First-principles data

Formula; Space group; System; Functional; Remark; Result; measured
Ag16Hg8Sn7MoSe32; Cm; -; r2SCAN+rVV10; the magnetic order is undecided; "largest atomic moment 1.19 μB; magnetisation 0.01 T; lead of parallel spins over the best other order 0.0 meV per magnetic atom"; -
AgAuAl2O4; #187; -; HSE06; -; calculated least direct gap 2.71 eV; -
SrGa2O4; #14; -; the study of doping limits (r2SCAN, against HSE06's band edges); -; n-type doping limit below the conduction-band bottom -0.10 eV; -
RbSnF3; #148; -; DD-r2SCANH with spin-orbit coupling; -; calculated band gap 6.84 eV; -
Li2SiOS2; #36; -; HSE06; -; volume 17.2 Å³ per atom; -
Sc3AsTe3; #11; (001) surface; r2SCAN+rVV10; -; work function 5.05 eV; -
In2GeSe; #122; (211) surface; r2SCAN+rVV10; -; surface energy 0.65 J/m²; -
Fe11Os5; #123; -; r2SCAN; -; volume 12.7 Å³ per atom; -
ordered Sr0.2Ca0.8O; #12; -; r2SCAN+rVV10; -; volume 14.3 Å³ per atom; -
Ca2In; #62; -; r2SCAN+rVV10; -; formation energy -0.47 eV per atom; -
perovskite CaNbO3; -; Co_{i} defect; r2SCAN; -; "binding energy of one added Co atom -2.63 eV; volume that one added Co atom takes up 6.0 Å³; change of the cell's net moment with one Co atom added 0.02 μB"; -
Zn4Ni5Te3O18; P3; -; r2SCAN+U; -; formation energy -1.39 eV per atom; -
NaOCN; #160; -; r2SCAN; -; formation energy -1.04 eV per atom; formation enthalpy = -1.05 eV/atom (298.15 K, critically evaluated thermochemical data)
IrAl3; P63/mmc; -; r2SCAN; -; volume 15.3 Å³ per atom; -
tetragonal Fe2B; -; (112) surface; RPBE; -; surface energy 2.36 J/m²; -
Lu7Bi8HfO32; #79; -; r2SCAN; -; net magnetic moment 0.00 μB per atom; -
AuTa2S4; #44; -; r2SCAN; -; "density 7.65 g/cm³; energy above competing phases 21 meV/atom; cohesive energy 5.46 eV/atom; states at Fermi level 0.46 per eV per atom"; -
HgZn2S3; #9; -; HSE06; -; "complexity factor of the holes in HSE06 1.8; hole mass in HSE06, in the lightest direction 0.57 mₑ; hole mass in HSE06, in the heaviest direction 1.28 mₑ; least vertical distance from the holes' band to the next, near its edge, in HSE06 0.02 eV; assured complexity factor of the holes in HSE06 1.8; assured density-of-states mass of the holes in HSE06 1.26 mₑ"; -
CaZn2; #74; -; r2SCAN; -; bulk modulus 50 GPa; -
Ba2In; #62; -; r2SCAN+rVV10; -; "elongation of the equilibrium shape 1.1; flatness of the equilibrium shape 1.047; share of the equilibrium shape on its main form of face 23 %; mean surface energy of the equilibrium shape 0.53 J/m²; formation energy of a 5 nm particle -0.255 eV per atom; sphericity of the equilibrium shape 0.96"; -
Cs2ZrO3; #63; -; HSE06; -; calculated least direct gap 5.42 eV; -
barium tetragermanate-type BaSi4O9; #150; Ar_{i} defect; the study of a defect (r2SCAN, against HSE06's band edges); -; "defect's formation energy in mid-gap, under the growth that favours it 3.05 eV; interstitial's formation energy in mid-gap, from its element 3.05 eV"; -
SiSeS; #14; P_{Se} defect; r2SCAN+rVV10, against HSE06's band edges; -; "defect's donor level, below the conduction-band bottom 2.80 eV; defect's acceptor level, above the valence-band top 1.80 eV; defect's deepest level, from the nearer band edge 1.80 eV"; -
LiBeN; #14; -; r2SCAN; -; "density 1.97 g/cm³; energy above competing phases -84 meV/atom; cohesive energy 4.39 eV/atom"; -